First-principles data

Compound & Symmetry & System & Method & Remark & Highest optical phonon frequency at Γ [1/cm] & measured \\
\hline
hexagonal cadmium telluride & - & +1% biaxial strain in the (0001) plane & DFT-PBE & without LO-TO splitting & 134 & unstrained CdTe (F-43m): highest zone-centre phonon = 141 cm⁻¹ (Raman scattering) \\
Zn2SeTe & P3m1 & - & PET-OMat-S (machine-learned potential) & without LO-TO splitting & 197 & - \\
germanium monosulfide (GeS) & - & ultrathin sheet, +1.5% biaxial strain in its plane & DFT-PBEsol & without LO-TO splitting & 336 & - \\
Hf1 O8 Si2 Sn1 & I-4m2 & -3.6% biaxial strain in the (001) plane & MACE-MPA-0 (machine-learned potential) & without LO-TO splitting & 1032 & - \\
Al2 Ni1 Ru1 & P4/mmm & - & WC & without LO-TO splitting & 391 & - \\
ordered Cd0.5Hg0.5S0.5Se0.5 & P3m1 & +1.6% uniaxial strain along [0001], other dimensions held & MACE-MPA-0 (machine-learned potential) & without LO-TO splitting & 229 & - \\
palladium ditelluride (PdTe2) & P-3m1 & +2% uniaxial strain along [1-100] & MACE-MPA-0 (machine-learned potential) & without LO-TO splitting & 152 & - \\
As3 Ga2 In1 & Imm2 & +4.5% uniaxial strain along [001] & DFT-PBE & without LO-TO splitting & 240 & - \\
sellaite (magnesium fluoride) & - & started as Pnnm & DFT (LDA) & without LO-TO splitting & 532 & highest zone-centre phonon = 511.2 cm⁻¹ (rutile, single crystal, 300 K, Raman spectroscopy) \\
Co1 K1 O3 Y1 & Imm2 & - & MACE-MPA-0 (machine-learned potential) & without LO-TO splitting & 497 & - \\
ordered GaTe0.25Se0.5S0.25 & R3m & - & PET-OMat-S+D3(BJ) (machine-learned potential) & without LO-TO splitting & 306 & - \\
Ag1 In1 & P4/mmm & +1% biaxial strain in the (100) plane, other dimensions held & DFT-PBEsol & without LO-TO splitting & 120 & - \\
Co3 Fe1 Ni3 Pt1 & P4mm & - & MACE-MPA-0 (machine-learned potential) & without LO-TO splitting & 232 & - \\
2H-WSe2 & P63/mmc & +1.6% uniaxial strain along [1-100] & PBE+D3(BJ) & without LO-TO splitting & 305 & unstrained WSe2 (P63/mmc): highest zone-centre phonon = 310 cm⁻¹ (resonant Raman scattering) \\
Hg2 S2 Se1 Zn1 & P3m1 & -1% uniaxial strain along [1-100] & DFT-PBE & without LO-TO splitting & 273 & - \\
Li2 Mg1 & Fd-3m & - & DFT-PBEsol & without LO-TO splitting & 498 & - \\
La2LuTaO7 & Cmmm & - & MACE-MPA-0 (machine-learned potential) & without LO-TO splitting & 707 & - \\
Re1 W1 & Cmmm & - & SevenNet-l3i5 (machine-learned potential) & without LO-TO splitting & 218 & - \\
ordered CuIn0.5Al0.5O2 & C2/m & -0.5% biaxial strain in the (001) plane & SevenNet-0 (machine-learned potential) & without LO-TO splitting & 678 & - \\
Zr2CO & P4/mmm & - & DFT-PBEsol & without LO-TO splitting & 532 & - \\
Al1 Ga1 In1 P3 & Imm2 & - & PET-OMAD-S (machine-learned potential) & without LO-TO splitting & 422 & - \\
Al1 Ca2 O6 Ta1 & P4/mmm & - & DFT (LDA) & without LO-TO splitting & 846 & - \\
Ba1 O9 Sr2 Ti3 & P-3m1 & - & rigid-ion Morse (force field) & without LO-TO splitting & 788 & - \\
Al1 As3 Ga1 In1 & P3m1 & - & GFN1-xTB (tight binding) & without LO-TO splitting & 325 & - \\
As1 Cl1 Ta1 & - & ultrathin sheet & PET-MAD-S 1.6 (machine-learned potential) & without LO-TO splitting & 299 & - \\
sulfur (S) & P3_221 & -3% uniaxial strain along [1-100] & PBE+D3(BJ) & without LO-TO splitting & 458 & unstrained S (Fddd): highest zone-centre phonon = 477 cm⁻¹ (the highest of the modes with A_g symmetry, below 20 K, by vibrational spectroscopy) \\
zinc oxide (ZnO) & - & +1.6% uniaxial strain along [1-100], other dimensions held & MACE-MPA-0 (machine-learned potential) & without LO-TO splitting & 490 & ZnO (P63mc): highest zone-centre phonon = 552 cm⁻¹ (the silent B1 mode, at 10 K, by inelastic neutron scattering, on a single crystal) \\
In4Se3S & P3m1 & - & PBE+D3(BJ) & without LO-TO splitting & 259 & - \\
Nb1 O8 Si2 Zr1 & I-4m2 & - & MACE-MPA-0 (machine-learned potential) & without LO-TO splitting & 960 & - \\
Ga1 In5 P6 & P31m & - & PET-OMat-S (machine-learned potential) & without LO-TO splitting & 333 & - \\
ordered InSb0.75P0.25 & P-43m & +1.5% uniaxial strain along [110] & MACE-MPA-0+D3(BJ) (machine-learned potential) & without LO-TO splitting & 287 & - \\
tetragonal tungsten disilicide & I4/mmm & - & PET-OMat-S (machine-learned potential) & without LO-TO splitting & 434 & WSi2 (I4/mmm): highest zone-centre phonon = 450 cm⁻¹ (film, Raman scattering) \\